{"compound": "B₂CS", "space_group": "R3m", "system": "(112̄0) plane strained biaxially by -1.2%", "method": "PBEsol", "calculated electronic band gap [eV]": 0.70}
{"compound": "L10 NiFe", "space_group": "P4/mmm", "system": "at 6 gigapascals", "method": "PBEsol", "a-axis lattice constant [Å]": 2.440, "c-axis lattice parameter [Å]": 3.511, "crystal density [g/cm³]": 9.097, "mean nearest-neighbour distance [Å]": 2.440, "minimum distance from Ni to its nearest neighbors [Å]": 2.440, "maximum first-shell bond length around nickel [Å]": 2.461, "experiment": "NiFe (P4/mmm) at ambient pressure: a = 2.533, c = 3.582 Å (diffraction); NiFe (tetrataenite, P4/mmm) at ambient pressure: density = 8.28 g/cm³"}
{"compound": "SnGe₂Si₃N₈", "space_group": "C2/m", "system": "+3.6% uniaxial deformation along [100]", "method": "PBEsol", "remark": "doubtful", "mean clamped-ion dielectric constant": 6.447}
{"compound": "ordered HfS₁.₂₅Se₀.₇₅", "system": "two-dimensional crystal", "method": "MS2", "IP [eV]": 6.13}
{"compound": "titanium tantalum carbide TiTaC₂", "space_group": "R3̄m", "method": "SevenNet-0 (machine-learned potential)", "ΔEf [eV per atom]": -0.84}
{"compound": "Pt₃Ni₅Ge₃Si₅", "space_group": "Pm", "method": "r2SCAN", "remark": "doubtful: it includes the strain energy of another functional's geometry", "ΔEf [eV per atom]": -0.46}
{"compound": "lonsdaleite (C)", "space_group": "P63/mmc", "system": "+2% biaxial strain in the (0001) plane", "method": "PBEsol", "softest optical mode frequency at q = 0 (negative if unstable) [cm⁻¹]": 507.6}
{"compound": "strontium calcium ruthenium oxide SrCaRu₂O₆", "space_group": "Imm2", "system": "uniaxial [100] strain of +1.5%, laterally clamped", "method": "r2SCAN", "magnetization M [Bohr magnetons per atom]": 0.40}
{"compound": "cubic Ca₃AsI₃", "space_group": "Pm3̄m", "method": "LDA", "electron band mass [m_e]": 0.29}
{"compound": "intermetallic Co₃Ni₄Cu₃", "space_group": "P3m1", "method": "PET-OMat-S (machine-learned potential)", "cell volume per atom [Å3/atom]": 11.1}
{"compound": "VCl2", "space_group": "C2/m", "system": "+1.5% shear strain between [010] and [001]", "method": "LDA", "largest single-site spin moment (m_max) [μ_B]": 2.739, "E_strain [meV/atom]": 0.164, "tangential stress [GPa]": 0.190}
{"compound": "La2Bi", "space_group": "I4/mmm", "method": "PBEsol", "density of states within about 0.2 eV of the Fermi energy [states/eV per atom]": 1.341}
{"compound": "cubic boron phosphide", "system": "(001) biaxial strain, ε∥ = +3%, ε⊥ = 0", "method": "GFN1-xTB (tight binding)", "calculated min. direct gap [eV]": 2.742, "experiment": "BP (F-43m): smallest direct gap = 4.25 eV (film, photo- and electroreflectance)"}
{"compound": "silver phosphide", "space_group": "Pmm2", "method": "LDA", "cell volume per atom [Å3/atom]": 16.0}
{"compound": "intermetallic MnPd₂Al", "space_group": "I4/mmm", "method": "HSE06", "remark": "not the ground state", "largest single-site spin moment (m_max) [μ_B]": 4.297, "experiment": "MnPd2Al (cubic, Pm-3m): ordered moment = 4.4 μB (for Mn, 4.2 K)"}
{"compound": "WMo", "space_group": "Cmmm", "method": "PBE", "remark": "without LO-TO splitting", "highest phonon wavenumber at q = 0 (without LO–TO splitting) [cm⁻¹]": 245}
{"compound": "AuAl5S8", "space_group": "F-43m", "method": "PBE+D4", "compression modulus [GPa]": 96}
{"compound": "ZnCdGaAl₃O₈", "space_group": "R3m", "system": "(0001) plane strained biaxially by +1.5%", "method": "HSE06@PBE", "calculated electronic band gap [eV]": 4.41}
{"compound": "pyrophanite (manganese titanate)", "space_group": "R3̄", "method": "PBE+U", "largest single-site spin moment (m_max) [μ_B]": 4.588, "experiment": "ordered moment = 4.55 μB (for Mn, at 4.2 K, by neutron diffraction)"}
{"compound": "cubic barium stannate", "space_group": "Pm3̄m", "method": "PBE0@PBE", "calculated min. direct gap [eV]": 3.118, "experiment": "smallest direct gap = 3.1 eV (cubic perovskite, single crystal, optical transmission)"}
{"compound": "Al2AsSb", "space_group": "P-4m2", "method": "MACE-MPA-0 (machine-learned potential)", "G_VRH [GPa]": 28.29, "Young's modulus E in the Hill approximation [GPa]": 73.39, "C11 [GPa]": 102.1, "C12 [GPa]": 27.54, "C13 [GPa]": 48.91, "C33 [GPa]": 88.26}
{"compound": "ordered Cd₀.₅Zn₀.₅Te", "space_group": "P4̄m2", "system": "(110) plane strained biaxially by -2.4%", "method": "PET-OMat-S (machine-learned potential)", "remark": "without LO-TO splitting", "highest phonon wavenumber at q = 0 (without LO–TO splitting) [cm⁻¹]": 166}
{"compound": "barium indium tantalate", "space_group": "P4/mmm", "method": "PET-MAD-S 1.6 (machine-learned potential)", "C44 [GPa]": 76.39, "Poisson's ratio νH in the Hill approximation": 0.250, "longitudinal wave velocity of the polycrystalline aggregate [km s⁻¹]": 5.829, "speed of sound (shear waves, polycrystal) [km s⁻¹]": 3.365, "Debye temperature from elastic constants [K]": 457.1}
{"compound": "intermetallic Ag₃Cd", "space_group": "P6₃/mmc", "system": "-1.5% uniaxial deformation along [0001]", "method": "PBE", "density of states within about 0.2 eV of the Fermi energy [states/eV per atom]": 0.221, "E_strain [meV/atom]": 1.920, "uniaxial stress (tension positive) [GPa]": -1.985}
{"compound": "yttrium gallium aluminum nitride YGa₂AlN₄", "space_group": "Pm", "method": "PET-OMAD-S+D3(BJ) (machine-learned potential)", "softest optical mode frequency at q = 0 (negative if unstable) [cm⁻¹]": 106.1}
{"compound": "Ti₄GeCSn₂", "space_group": "Pm", "method": "PBE", "ΔEf [eV per atom]": -0.06}
{"compound": "titanium molybdenum silicide Ti₃Mo₃Si₅", "space_group": "Cm", "system": "at 3 gigapascals", "method": "PBE", "calculated electronic band gap [eV]": 0.00}
{"compound": "NiCu5Al2", "space_group": "R-3m", "method": "EAM (force field)", "C44 [GPa]": 27.25, "Poisson's ratio νH in the Hill approximation": 0.387, "longitudinal wave velocity of the polycrystalline aggregate [km s⁻¹]": 4.738, "speed of sound (shear waves, polycrystal) [km s⁻¹]": 2.032, "Debye temperature from elastic constants [K]": 290.1}
{"compound": "Hg4S2SeTe", "space_group": "P3m1", "method": "PBEsol", "softest optical mode frequency at q = 0 (negative if unstable) [cm⁻¹]": 12.83}
{"compound": "InAl3P2As2", "space_group": "Pmm2", "system": "+3% biaxial strain in the (010) plane, other dimensions held", "method": "PBEsol", "remark": "doubtful", "electron band mass [m_e]": 0.31}
{"compound": "Ni2SiGe", "space_group": "Pmc21", "method": "PBE", "density of states within about 0.2 eV of the Fermi energy [states/eV per atom]": 0.276}
{"compound": "antimony sulfobromide", "space_group": "Pnma", "method": "GLLB-SC", "calculated min. direct gap [eV]": 2.971, "experiment": "band gap = 2.2 eV (single crystal, photoconductivity spectrum)"}